Al2SeS, sheet
functional: DFT (PBEsol)
remark: doubtful
nearest-neighbor distance averaged over all atoms: 2.384 Å

ZrCl4 (space group P2/c)
functional: PBE+D3(BJ)
volumetric mass density: 2.841 g/cc
cell parameter a: 6.298 Å
unit-cell parameter b: 7.373 Å
c: 6.194 Å
angle between the a and c axes of the conventional cell: 108.7 deg
average nearest-neighbor distance at the 6-coordinate Zr site: 2.497 Å
experiment: density 2.8 g/cm³ (298 K), a = 6.361, b = 7.407, c = 6.256 Å (X-ray diffraction, on the paper's own axes)

CsRbTl2Cl6 (space group F-43m)
functional: DFT (PBEsol)
mean atomic volume: 33.4 Å³ per atom

cubic Zn2GaSi (space group No. 225), at 4 GPa
functional: DFT (PBE)
mean atomic volume: 15.9 Å³ per atom

BaCo4As6 (space group C2/c)
functional: DFT (PBE)
cell parameter a: 8.523 Å
unit-cell parameter b: 8.130 Å
c: 11.20 Å
angle between the a and c axes of the conventional cell: 97.80 deg

rhombohedral Na2TiMoO6 (space group No. 146)
functional: PET-OMAD-S (machine-learned potential)
remark: without LO-TO splitting
highest optical phonon frequency at Γ: 897 cm^-1

tetragonal yttrium tantalate (space group No. 115)
functional: HSEsol
calculated band-gap energy: 3.84 eV
experiment: YTaO4 (P2/c): optical gap 5.1 eV (at an unstated temperature, from absorption and luminescence, on a powder)

A15 niobium-tin, at 3 GPa
functional: DFT (PBEsol)
mean atomic volume: 17.9 Å³ per atom
experiment: Nb3Sn (Pm-3n) at ambient pressure: volume 18.33 Å³/atom (diffraction)

tetragonal HfZr2SiO8 (space group No. 82), at 20 GPa
functional: GLLB-SC
average electron effective mass: 1.46 m_0

orthorhombic W2Ta3 (space group No. 69)
functional: rVV10
density of states within about 0.2 eV of the Fermi energy: 0.855 states/eV per atom

orthorhombic GeTiO4 (space group No. 65)
functional: DFT (PBE)
calculated band-gap energy: 1.20 eV

InGa2AlSb4 (space group Pmm2)
functional: DFT (PBEsol)
G_Hill: 27.18 GPa
E_VRH: 69.04 GPa
Poisson's ratio from the Hill-averaged bulk and shear moduli: 0.270
empirically predicted hardness H_V: 4.104 GPa
longitudinal wave speed c_L in a polycrystal: 4.041 km s⁻¹